Calculated properties

* thorium oxyselenide (P4/nmm): optB88-vdW lattice constant a 4.044 Å, lattice constant c 7.099 Å; vs experimental value: a = 4.038, c = 7.03 Å (PbFCl type)
* thallium lead iodide (Cmcm): HSEsol computed band gap 2.68 eV; vs experimental value: band gap 2.23 eV (powder, 295 K, diffuse reflectance)
* ScSI (Pmmn), structure relaxed with r2SCAN+rVV10: G0W0@PBE computed least direct gap 3.32 eV
* marcasite FeTe2 (Pnnm), on the r2SCAN structure: mBJ computed least direct gap 1.01 eV
* YFe3 (R-3m): PET-OMat (a learned potential that was trained on PBE), at its own relaxed structure and not DFT's formation energy -0.05 eV per atom
* KZn4(BO3)3 (P2/c), geometry optimized with r2SCAN: G0W0@r²SCAN computed least direct gap 5.97 eV
* LiSrBO3 (P21/c), geometry optimized with r2SCAN: CAM-B3LYP computed least direct gap 9.74 eV
* Zn2In2S5 (R3m): optB86b-vdW volume 22.1 Å³ per atom; vs experimental value: volume 22.00 Å³/atom (diffraction)
* Ag4V2O7 (Pbca), on the r2SCAN structure: G0W0@r²SCAN computed band gap 2.75 eV
* Mn3Al2Si3O12 garnet: r²SCAN+U bulk modulus 179 GPa; vs experimental value: bulk modulus 178.8 GPa (spessartite, garnet, single crystal, 298 K, adiabatic, 95 mol% spessartite)
* zirconium germanate (I41/a): vdW-DF2 lattice constant a 4.992 Å, lattice constant c 10.912 Å; vs experimental value: a = 4.866, c = 10.55 Å (diffraction)
* δ-erbium sesquisulfide: r²SCAN lattice constant a 10.077 Å, lattice constant b 3.975 Å, lattice constant c 17.489 Å, cell angle β 98.64 degrees
* skutterudite CeRu4Sb12: r²SCAN+rVV10 elastic constant C33 218 GPa, elastic constant C44 49.2 GPa, elastic constant C66 49.2 GPa
* URu2Si2 (I4/mmm): PBE0 lattice constant a 4.157 Å, lattice constant c 9.526 Å; vs experimental value: a = 4.124, c = 9.582 Å (body-centred tetragonal, 4.2 K, quoted earlier experiment)
* cotunnite (lead dichloride) (Pnma): PET-OMat (a learned potential that was trained on PBE), at its own relaxed structure and not DFT's formation energy -1.15 eV per atom; vs experimental value: formation enthalpy -359.4 kJ/mol (C23, 298.15 K)
* NbS2Cl2 (C2/m): vdW-DF2 formation energy -1.18 eV per atom
* B2 ScCu (Pm-3m): rVV10 formation energy -0.30 eV per atom
* half-Heusler hafnium nickel tin: BEEF-vdW elastic constant C33 231 GPa, elastic constant C44 71.4 GPa, elastic constant C66 71.4 GPa
* cubic boron arsenide: revPBE+D3 volume 13.3 Å³ per atom; vs experimental value: volume 13.63 Å³/atom (diffraction)
* GaV4S8 (F-43m): r²SCAN+rVV10 formation energy -1.16 eV per atom
* cobalt triphosphide skutterudite: r²SCANh formation energy -0.48 eV per atom; vs experimental value: formation enthalpy -65 kcal/mol (298 K)
* mercury indium sulfide thiospinel: RPBE computed band gap 0.27 eV; vs experimental value: band gap 2.0 eV (spinel)
* KEuSiS4 (P21): HSE magnetic moment 0.86 μB per atom
* tetragonal CsPb2Br5 (I4/mcm): rVV10 isotropic shear modulus 10.8 GPa, isotropic Young's modulus 27.4 GPa, isotropic Poisson's ratio 0.273, elastic constant C11 39.1 GPa, elastic constant C12 23.9 GPa, elastic constant C13 11.6 GPa